Simulation summary

| Crystal | Space group | System | Method | Remark | Result | measured |
|---|---|---|---|---|---|---|
| Ge2CO2 | I-4m2 | -0.5% biaxial strain in the (001) plane | PBE+D3(BJ) | - | strain energy E_s 0.544 meV/atom; average in-plane stress (tensile positive) -1.381 GPa | - |
| TiCoNiSi6 | P3m1 | +4.5% shear strain between [0001] and [11-20] | PET-OMat-S (machine-learned potential) | - | strain energy E_s 7.793 meV/atom; shear stress 3.930 GPa | - |
| ScGaO3 | C2/m | - | SevenNet-0+D3(BJ) (machine-learned potential) | - | lowest q = 0 optical phonon frequency ν_opt (minus sign if imaginary) 87.85 cm-1 | - |
| Sr2TiRuO6 | I4/m | on the lattice of Sr2HfRuO6 | r2SCAN | - | density of states within about 0.2 eV of the Fermi energy 0.238 states/eV per atom; spin polarisation of the electronic states near the Fermi level -100 %; maximum local spin moment 1.460 Bohr magnetons | - |
| RuMoN2 | P-3m1 | - | PBEsol | - | Debye temperature (elastic) 561.5 K | - |
| cubic PbZrO3 | Pm-3m | - | optB88-vdW | - | V/N 14.9 Å3/atom | PbZrO3 (Pbam): volume = 14.25 Å³/atom (300 K, diffraction) |
| MnCoPtNi | Pmmm | - | MACE-MPA-0 (machine-learned potential) | - | lowest q = 0 optical phonon frequency ν_opt (minus sign if imaginary) 146.8 cm-1 | - |
| rock-salt PbTe | Fm-3m | - | GW (G0W0@PBEsol) | - | theoretical bandgap 0.94 eV | band gap = 0.29 eV (cubic, 300 K) |
| RuIn3 | P4_2/mnm | +2.4% biaxial strain in the (001) plane | PBEsol | doubtful: the gap is so narrow that the bands may be crossed or inverted | theoretical bandgap 0.09 eV | - |
| Ga4TeSe2S | R3m | -0.75% uniaxial strain along [11-20] | PBE+D3(BJ) | - | m_h* (harmonic average over directions) 0.260 mₑ; strain energy E_s 0.411 meV/atom; uniaxial stress σ (positive in tension) -0.620 GPa | - |
| InBNSb | P3m1 | - | r2SCAN | - | density of states at the Fermi energy 0.130 states/eV per atom | - |
| CrF2 | P2_1/c | +1.5% uniaxial strain along [100] | PBEsol | doubtful | m_h* (harmonic average over directions) 5.563 mₑ | - |